First-principles data

PET-MAD-S 1.6 (machine-learned potential) run on tetragonal InAlN2 (I-42d, No. 122) finished: energy relative to the Pmc21 phase = -2.11 meV per atom
GW (G0W0 from PBE) run on cubic C (carbon) (Fd-3m, No. 227), -1.5% equibiaxial strain in (001), other strain components zero finished: computed E_gap = 5.4 eV; vs observed: unstrained C (diamond, Fd-3m): band gap 5.5 eV
GFN1-xTB (tight binding) run on trigonal GaB5N3P3 (P3m1, No. 156), under 4.5 GPa pressure finished: N(E) within ~0.4 eV of E_F = 0.090 states/eV per atom
BLYP run on TiGeO4 (F-43m), at 6 GPa finished: min. optical phonon freq. at Γ (imag. as negative) = -158.9 cm^-1
RPBE run on calcite-type cadmium carbonate, +4.5% equibiaxial strain in (0001), other strain components zero finished: direction-averaged hole mass m_h (harmonic mean) = 2.323 m_0, E(ε) − E(0) = 30.08 meV per atom, average in-plane stress (tensile positive) = 7.652 GPa
r2SCAN run on Au2AgSn (P-6m2) (remark: doubtful: it includes the strain energy of another functional's geometry) finished: enthalpy of formation = 0.0 eV per atom
HSE06@PBE run on SiO2 (Cc), -2.4% uniaxial strain along [010] finished: computed lowest direct bandgap = 7.597 eV; vs observed: unstrained SiO2 (P42/mnm): optical gap 8.75 eV (single crystal, 290 K, optical absorption threshold)
Stillinger-Weber (force field) run on Cd4SSeTe2 (Pm), -2.4% biaxial strain in the (001) plane finished: E(ε) − E(0) = 10.07 meV per atom, average in-plane stress (tensile positive) = -2.286 GPa
PBEsol run on Ta5NbN6 (Cm) finished: lattice parameter a = 10.36 Å, b lattice parameter = 5.793 Å, lattice parameter c = 5.182 Å, theoretical density = 13.34 g cm⁻³, average nearest-neighbor distance ⟨d_NN⟩ = 2.074 Å, conventional unit cell angle β = 120.0 degrees
LDA run on cubic PtIn2 (Fm-3m, No. 225) finished: cell volume per atom = 21 Å³ per atom; vs observed: volume 21.48 Å³/atom (diffraction)
PW91 run on tetragonal Na3NbO8 (I-42m, No. 121) finished: CBM effective mass = 2.41 m_0
PBE run on MoIr (R-3m), +4.5% biaxial strain in the (0001) plane finished: cell volume per atom = 16 Å³ per atom; vs observed: unstrained MoIr (Pmma): volume 14.64 Å³/atom (diffraction)
PBE run on monoclinic TaNb3As2Bi2 (Cm, No. 8) finished: cell volume per atom = 20 Å³ per atom
MACE-MPA-0 (machine-learned potential) run on BaCaF4 (P4/mmm), +1% biaxial strain in the (001) plane finished: E(ε) − E(0) = 1.239 meV per atom, average in-plane stress (tensile positive) = 1.133 GPa
PBE run on orthorhombic FeSb2 (iron diantimonide) (Fmmm, No. 69) (remark: not the ground state) finished: magnetic moment per atom = 0.0 μ_B/atom
HSE06@PBE run on monoclinic Ta3NbO10 (Pm, No. 6), +1.5% [001] uniaxial strain finished: computed E_gap = 3.8 eV
SevenNet-0+D3(BJ) (machine-learned potential) run on monoclinic Li2AgH3 (C2/m, No. 12) finished: cell volume per atom = 8 Å³ per atom
PET-OMat-S (machine-learned potential) run on L10 NiPd, sheared by +1.2% between the [100] and [001] axes finished: E(ε) − E(0) = 0.615 meV per atom, shear stress τ = 1.237 GPa
Stillinger-Weber (force field) run on monoclinic Zn2SeTe (Pm, No. 6), biaxial ε_∥ = -1.5%, (001) plane finished: E(ε) − E(0) = 5.207 meV per atom, average in-plane stress (tensile positive) = -2.229 GPa
PBE run on half-Heusler MgCuBi finished: N(E) within ~0.2 eV of E_F = 0.196 states/eV per atom, average Fermi velocity = 7.781 10⁵ m/s, Voigt–Reuss–Hill shear modulus = 31.56 GPa, VRH-averaged elastic modulus E = 79.93 GPa, single-crystal elastic constant C11 = 92.25 GPa, single-crystal elastic constant C12 = 39.41 GPa
r2SCAN run on tetragonal NbZr3O8 (I4/mmm, No. 139), under 6 GPa pressure finished: cell volume per atom = 11 Å³ per atom
PBE run on hexagonal Mn3IrAl3Sn (P-6m2, No. 187), biaxial ε_∥ = -2.4%, (0001) plane finished: magnetic moment per atom = 0.7 μ_B/atom
PBE run on orthorhombic Pb6W2O10Br3Cl (Amm2, No. 38), -1% [001] uniaxial strain finished: computed lowest direct bandgap = 2.608 eV
LDA run on CrSi2 (P6422) finished: CBM effective mass = 0.78 m_0; vs observed: electron mass 20.2 m_e (C40, density-of-states)